DFT results

[HSE06 hybrid DFT] ordered Hf₀.₅Zr₀.₅O₂ in Pmmn, #59, sheared by +1.5% between the [010] and [100] axes: computed electronic band gap = 5.88 eV
[HSE06 hybrid DFT] ordered Cd₀.₅Mg₀.₅S₀.₅Se₀.₅ in R3m, #160: computed electronic band gap = 2.20 eV
[HSE06+D3(BJ)] Ti₂ZrSe₆ in P3̄m1, #164, -3.6% [11̄00] uniaxial strain, lateral dimensions fixed: computed electronic band gap = 0.00 eV
[GFN1-xTB (tight binding)] cubic TiS2 in Fd-3m, +4.5% shear strain between [110] and [001]: computed electronic band gap = 0.15 eV; vs expt.: unstrained TiS2 (C6, P-3m1): optical gap 0.7 eV (298 K, Ti1+xS2, x near 0)
[HSE06 hybrid DFT] CaCs₂ICl₃ in Immm, #71: computed electronic band gap = 5.47 eV
[PBEsol+D3(BJ)] SnLa₂MgO₆ in R3̄, #148, +2.4% [0001] uniaxial strain, lateral dimensions fixed: computed electronic band gap = 4.04 eV
[r2SCAN meta-GGA] RuAsSe in P21/c: computed electronic band gap = 0.71 eV
[r²SCAN+rVV10] TiHfSi in P6̄2m, #189: computed electronic band gap = 0.00 eV
[DFT (PBEsol)] ordered SnSe₀.₅Te₀.₅ in P4/nmm, #129: computed electronic band gap = 0.00 eV
[rVV10] ordered GaP₀.₂As₀.₄Sb₀.₄ in R3m, #160: computed electronic band gap = 0.00 eV
[optB88-vdW] LaPdGaSn in R3m: computed electronic band gap = 0.00 eV
[HSEsol] HgCd₂Se₃ in Cc, #9, (001) in-plane biaxial strain of +1.5%: computed electronic band gap = 0.76 eV
[HSE06 hybrid DFT] zinc metavanadate (ZnV₂O₆) in Amm2, #38, at 8 GPa: computed electronic band gap = 3.25 eV; vs expt.: ZnV2O6 (C2/m) at ambient pressure: band gap 2.09 eV (powder, diffuse reflectance)
[DFT-LDA] AgK₂OBr in P4/mmm, #123: computed electronic band gap = 0.92 eV
[DD-r²SCANH] BeZn3S4 in Amm2: computed electronic band gap = 4.52 eV
[HSEsol] BaSr3Ni4Si4 in I4mm, +1.5% biaxial strain in the (100) plane: computed electronic band gap = 0.00 eV
[GW (G0W0@HSE06)] Rb5LiSOTe in P4mm: computed electronic band gap = 3.14 eV
[HSE06 hybrid DFT] monoclinic CaGe₂O₅: computed electronic band gap = 4.63 eV
[Hartree-Fock] AlIrTaLi in F4̄3m, #216: computed electronic band gap = 6.39 eV
[HSE06 hybrid DFT] PdMoTiHf in F4̄3m, #216: computed electronic band gap = 0.00 eV
[DFT-LDA] PtHfSr in P4/nmm, #129: computed electronic band gap = 0.00 eV
[HSE06 hybrid DFT] ZnSr in Cmcm, #63: computed electronic band gap = 0.00 eV
[HSE06 hybrid DFT] Ta₂HfC₂ in Immm, #71: computed electronic band gap = 0.00 eV
[HSE06 hybrid DFT] Mg₂CdS₃ in P3m1, #156: computed electronic band gap = 3.19 eV
[HSE06 hybrid DFT] Al₅NAs₂PSb in Cm, #8: computed electronic band gap = 0.00 eV
[MS-B86bl] Sn₂Al₃PtY₃ in P6̄2m, #189, with the lattice vectors of Y₃CoAl₃Sn₂: computed electronic band gap = 0.00 eV
[HISS] rock-salt indium(II) telluride: computed electronic band gap = 0.00 eV; vs expt.: InTe (tetragonal TlSe-type, I4/mcm): band gap 0.4 eV (77 K, scanning tunnelling spectroscopy)
[DFT (PBEsol)] LiScSn2O6 in R3: computed electronic band gap = 2.67 eV
[DFT-LDA] beta-Cu2HgI4 in I-42m, +3% uniaxial strain along [001]: computed electronic band gap = 0.54 eV; vs expt.: Cu2HgI4 (I-42m): band gap 1.96 eV (film, optical measurement)
[HISS] PbTi₅ in P2/m, #10: computed electronic band gap = 0.00 eV
[r2SCAN meta-GGA] Si₃As₄ in P4̄3m, #215: computed electronic band gap = 0.68 eV
[DD-RSH-CAM+SOC] In2C3N6 in C2/m: computed electronic band gap = 2.98 eV